Computed values

Experimentally, HfPdSi (Pnma) has a = 6.57, b = 3.874, c = 7.565 Å (diffraction, on the paper's own axes). r2SCAN gives HfPdSi (space group Pnma, orthorhombic) (+3% biaxial strain in the (001) plane) a lattice constant a of 6.760 Å, a lattice constant b of 3.986 Å, a lattice constant c of 7.403 Å, a density of 10.42 g/cm³, a mean distance to the nearest neighbour of 2.571 Å and a shortest distance from Pd to its first shell of neighbours of 2.478 Å.
r2SCAN predicts that La3Cu2Zn4 (space group C2/m, monoclinic) has a lattice constant a of 10.81 Å, a lattice constant b of 4.505 Å, a lattice constant c of 8.690 Å, a density of 6.786 g/cm³, a mean distance to the nearest neighbour of 2.785 Å and a β of the conventional cell of 111.4 °.
Experiment gives Ni2SiO4 (Fd-3m) a = 8.02 Å (spinel, high-pressure phase) and a density of 5.35 g/cm³ (spinel, 298 K, X-ray). r2SCAN predicts that gamma-dinickel orthosilicate has a lattice constant a of 8.042 Å, a density of 5.349 g/cm³, a mean distance to the nearest neighbour of 1.772 Å, a shortest distance from Ni to its first shell of neighbours of 2.060 Å and a longest distance from Ni to its first shell of neighbours of 2.060 Å.
r2SCAN gives TaNbN (space group Cm) (+1.5% biaxial strain in the (001) plane) a lattice constant a of 5.379 Å, a lattice constant b of 9.319 Å, a lattice constant c of 4.897 Å, a density of 11.69 g/cm³, a mean distance to the nearest neighbour of 2.164 Å and a shortest distance from Ta to its first shell of neighbours of 2.151 Å.